Simulation summary

PET-MAD-S 1.6 (machine-learned potential) gives monoclinic Cu2SiS3 (space group Cc, monoclinic) an atomic volume of 17.4 Å³/atom.
PBEsol predicts that cubic carbon (space group Fd-3m, cubic) ([110] axis strained uniaxially by -1%) has an atomic volume of 5.5 Å³/atom. When unstrained C (Fd-3m) is measured, the volume is 5.67 Å³/atom (313 K, diffraction).
PET-OMat-S (machine-learned potential) gives trigonal Ca-Sc-Li-Ga compound CaScLi2Ga2 (space group P-3m1, trigonal) (under biaxial strain of +4.5% in the (0001) plane) an atomic volume of 22.4 Å³/atom.
PET-OMAD-S+D3(BJ) (machine-learned potential) predicts that rhombohedral ordered MgS0.5Se0.5 (space group R-3m, rhombohedral) (under biaxial strain of -0.5% in the (0001) plane) has an atomic volume of 17.9 Å³/atom.
optB88-vdW predicts that tetragonal V-Mo-Ru compound V3Mo2Ru (space group P4/mmm, tetragonal) has an atomic volume of 14.1 Å³/atom.
PET-MAD-S 1.6 (machine-learned potential) gives cubic Nb-Re-Al compound Nb6ReAl (space group Pm-3, cubic) an atomic volume of 17.4 Å³/atom.
r2SCAN predicts that tetragonal copper indium phosphide (Cu5InP) (space group P4/mmm, tetragonal) has an atomic volume of 13.7 Å³/atom.
r2SCAN predicts that orthorhombic Ba-Pt-In-Sn compound BaPtInSn2 (space group Imm2, orthorhombic) has an atomic volume of 27.1 Å³/atom.